Simulation summary

When YNbO4 (C2/c) is measured, the volume is 12.36 Å³/atom (diffraction). Calculations on monoclinic YNbO4 in P2/c, no. 13 with r2SCAN+D3(BJ)-ATM yield a cell volume per atom of 12.1 Å3/atom.
With HSE06, we obtain for rhombohedral LaPt4Al3 in R-3m, no. 166 a formation energy from the elements of -1.26 eV atom⁻¹.
Calculations on tetragonal Ti4Mo in I4/m, no. 87 with EAM (force field) yield a cell volume per atom of 17.2 Å3/atom.
Calculations on ilmenite-type ZnSiO3 in R-3 (-2.25% uniaxial strain along [1-100], other dimensions held) with HSE06 yield a computed bandgap energy of 6.16 eV.
With r²SCAN, we obtain for orthorhombic MgLu2O4 in Cmce, no. 64 a formation energy from the elements of -3.42 eV atom⁻¹.
Calculations on NaCl-type HfC (+3% (111) biaxial strain, out-of-plane dimension fixed) with SG4 yield a softest optical mode frequency at q = 0 (negative if unstable) of 388.6 cm⁻¹.
When CuGaTe2 (I-42d) is measured, the thermal conductivity is 0.064 W/(cm K) (chalcopyrite) and the thermal conductivity is 5.5 W/(m K) (polycrystal, 97% dense, 300 K, absolute steady-state method). Calculations on chalcopyrite CuGaTe2 with PBEsol yield a softest optical mode frequency at q = 0 (negative if unstable) of 55.72 cm⁻¹, an average lattice thermal conductivity at 300 K of 13.11 W/(m K), a basal-plane (⊥ c) lattice thermal conductivity at T = 300 K of 12.96 W/(m K), a κph ∥ c at 300 K of 13.40 W/(m K) and a mean κ_lat of the monoisotopic crystal at T = 300 K of 13.41 W/(m K).
With LAK, we obtain for Pt2P3N in P21 (-1.5% uniaxial strain along [010]) a computed Eg (direct) of 1.125 eV.